lithium iodide (LiI) (Fm-3m) | DFT-PBEsol | isotropic Poisson ratio (VRH): 0.229 | aggregate compressional wave velocity VP: 3.142 km/s | transverse sound velocity vt of the polycrystalline aggregate: 1.863 km/s | ΘD (elastic): 208.2 K [observed: Poisson's ratio 0.264 (single crystal, 300 K), longitudinal speed of sound 2.846 km/s (isotropic speed), transverse speed of sound 1.609 km/s (NaCl structure, polycrystal, derived from elastic constants and density, VRH average), Debye temperature 177 K (NaCl structure, 298 K, from elastic constants, from room-temperature elastic constants)]
cubic antiperovskite Sr3NSb | DFT-PBEsol | isotropic Poisson ratio (VRH): 0.178 | aggregate compressional wave velocity VP: 4.654 km/s | transverse sound velocity vt of the polycrystalline aggregate: 2.913 km/s | ΘD (elastic): 317.7 K
Al2GaN3 (I4/mmm), under biaxial strain of -0.75% in the (100) plane | DFT-PBEsol | isotropic Poisson ratio (VRH): 0.196 | aggregate compressional wave velocity VP: 10.04 km/s | transverse sound velocity vt of the polycrystalline aggregate: 6.178 km/s | ΘD (elastic): 991.2 K
FeSi-type AlPt | DFT-PBEsol | isotropic Poisson ratio (VRH): 0.323 | aggregate compressional wave velocity VP: 4.950 km/s | transverse sound velocity vt of the polycrystalline aggregate: 2.533 km/s | ΘD (elastic): 347.1 K
InAlP2 (P-4m2), +0.8% biaxial strain in the (100) plane | DFT-PBEsol | isotropic Poisson ratio (VRH): 0.278 | aggregate compressional wave velocity VP: 5.799 km/s | transverse sound velocity vt of the polycrystalline aggregate: 3.216 km/s | ΘD (elastic): 375.1 K
rocksalt strontium sulphide (Fm-3m), under 4 GPa pressure | DFT-PBE | isotropic Poisson ratio (VRH): 0.261 | aggregate compressional wave velocity VP: 5.463 km/s | transverse sound velocity vt of the polycrystalline aggregate: 3.108 km/s | ΘD (elastic): 347.8 K
CABB (Cs2AgBiBr6) (Fm-3m) | WC | isotropic Poisson ratio (VRH): 0.337 | aggregate compressional wave velocity VP: 2.859 km/s | transverse sound velocity vt of the polycrystalline aggregate: 1.417 km/s | ΘD (elastic): 144.2 K
cubic titanium monocarbide, under 3 GPa pressure | DFT-PBEsol | isotropic Poisson ratio (VRH): 0.219 | aggregate compressional wave velocity VP: 10.30 km/s | transverse sound velocity vt of the polycrystalline aggregate: 6.181 km/s | ΘD (elastic): 951.9 K [observed: TiC (Fm-3m) at ambient pressure: Poisson's ratio 0.19 (bulk value), longitudinal speed of sound 10.12 km/s (ceramic, ultrasonic pulse-echo), transverse speed of sound 6.1 km/s (ceramic, 96% dense, pulse-echo ultrasonic), Debye temperature 845 K (calorimetric)]
aluminium nitride (AlN), under biaxial strain of +0.5% in the (10-10) plane | DFT-PBEsol | isotropic Poisson ratio (VRH): 0.248 | aggregate compressional wave velocity VP: 10.50 km/s | transverse sound velocity vt of the polycrystalline aggregate: 6.081 km/s | ΘD (elastic): 916.2 K [observed: unstrained AlN (P63mc): Poisson's ratio 0.24 (ceramic, substrate material), longitudinal speed of sound 11350 m/s, transverse speed of sound 6.396 km/s (single crystal, average of measured single-crystal elastic constants), Debye temperature 1150 K (298 K)]
Ta2CSi (Pmm2) | DFT-PBEsol | isotropic Poisson ratio (VRH): 0.314 | aggregate compressional wave velocity VP: 5.282 km/s | transverse sound velocity vt of the polycrystalline aggregate: 2.749 km/s | ΘD (elastic): 378.5 K
wurtzite boron monophosphide, under biaxial strain of +2.4% in the (11-20) plane | DFT-PBEsol | isotropic Poisson ratio (VRH): 0.104 | aggregate compressional wave velocity VP: 11.00 km/s | transverse sound velocity vt of the polycrystalline aggregate: 7.318 km/s | ΘD (elastic): 1039 K [observed: unstrained BP (F-43m): Poisson's ratio 0.19; unstrained BP (zincblende, F-43m): Debye temperature 1025 K]
zinc-blende GaSb (F-43m), at 1 GPa | DFT-PBEsol | isotropic Poisson ratio (VRH): 0.262 | aggregate compressional wave velocity VP: 4.203 km/s | transverse sound velocity vt of the polycrystalline aggregate: 2.388 km/s | ΘD (elastic): 260.3 K [observed: GaSb (F-43m) at ambient pressure: longitudinal speed of sound 4.26 km/s (298 K), transverse speed of sound 2.52 km/s, Debye temperature 266 K; GaSb (zincblende, F-43m) at ambient pressure: Poisson's ratio 0.31]